Simulation summary

r2SCAN gives Mg5Zn (Amm2) an enthalpy of formation of 0.01 eV atom⁻¹.

r2SCAN predicts that brannerite (UTi2O6) has an enthalpy of formation of -3.51 eV atom⁻¹. Measurements on it find a formation enthalpy of -2978 kJ/mol (for the composition U₀.₉₇Ti₂.₀₃O₆, at 298 K, by oxide melt solution calorimetry).

PBEsol predicts that SrCaCu4O6 (Pmm2) has an enthalpy of formation of -1.40 eV atom⁻¹.

r2SCAN+D3(BJ) gives HfNAt (Pmmn) an enthalpy of formation of -1.73 eV atom⁻¹.

LDA gives Rb2LiCrH6 (P-3m1) (remark: doubtful: it includes the strain energy of another functional's geometry) an enthalpy of formation of -0.37 eV atom⁻¹.

vdW-DF-cx predicts that InGe3O6H3 (R3m) (remark: doubtful: it includes the strain energy of another functional's geometry) has an enthalpy of formation of -0.99 eV atom⁻¹.

PBEsol gives Mg2STe (Pmc21) an enthalpy of formation of -1.10 eV atom⁻¹.

HSE06 gives Nb2W3 (R-3m) (remark: doubtful: it includes the strain energy of another functional's geometry) an enthalpy of formation of -0.07 eV atom⁻¹.

HSE06 predicts that Hg3Zn2STe4 (R3m) has an enthalpy of formation of -0.38 eV atom⁻¹.

PBEsol gives Zr5SnSi2 (I4/mcm) an enthalpy of formation of -0.82 eV atom⁻¹.

AM05 predicts that KO3I (P21/m) has an enthalpy of formation of -0.81 eV atom⁻¹. As measured, it has a formation enthalpy of -508.2 kJ/mol (monoclinic, 298 K).

PBEsol gives Hf4Si2CO (P-3m1) an enthalpy of formation of -1.12 eV atom⁻¹.